HfZrSnS6 (P3m1, no. 156)
functional: SevenNet-0 (machine-learned potential)
compression modulus: 89 GPa

Y2BiTaO7 (Imma, no. 74)
functional: MACE-MPA-0 (machine-learned potential)
compression modulus: 152 GPa

NbP (I41md)
functional: PBE
compression modulus: 188 GPa
measured: bulk modulus = 207 GPa (synchrotron XRD in a diamond anvil cell)

In3PAsSb (P3m1, no. 156)
functional: PBEsol
compression modulus: 53 GPa

cubic PbHfO3 (Pm-3m, no. 221)
functional: optB88-vdW
compression modulus: 172 GPa
measured: PbHfO3 (orthorhombic perovskite, Pbam): bulk modulus = 142 GPa

LaPt2Zn (P6_3/mmc, no. 194)
functional: MACE-MPA-0 (machine-learned potential)
compression modulus: 125 GPa

MgGeN2 (R-3m)
functional: PBEsol
compression modulus: 198 GPa

TaSi3C4 (P3m1, no. 156)
functional: PET-OMat-S (machine-learned potential)
compression modulus: 199 GPa